Computed values

LDA gives zirconium niobium oxide (ZrNbO4) (P-4m2, no. 115) a density of states within about 0.2 eV of the Fermi energy of 0.635 states/eV per atom.
r2SCAN gives CsCl-type ruthenium aluminide a volume per atom of 13 Å³/atom. Experimentally, it has a volume of 13.39 Å³/atom (diffraction).
PBEsol predicts that yttrium niobate (P-4m2, no. 115) has a harmonic average of the effective mass of holes over crystal directions of 1.335 m_0.
r2SCAN gives wurtzite gallium nitride (on the lattice of AlN) a wavenumber of the lowest-lying optical phonon at the Brillouin zone centre (negative if imaginary) of 137.3 1/cm, an average high-frequency dielectric constant of 5.088, a mean long-wavelength refractive index of 2.256 and a birefringence n_∥ − n_⊥ relative to the optic axis of 0.018. Experiment gives unstrained GaN (P63mc) an electronic permittivity of 5.2. Experiment gives unstrained GaN (wurtzite, P63mc) a refractive index of 2.4 (at 555 nm, 300 K).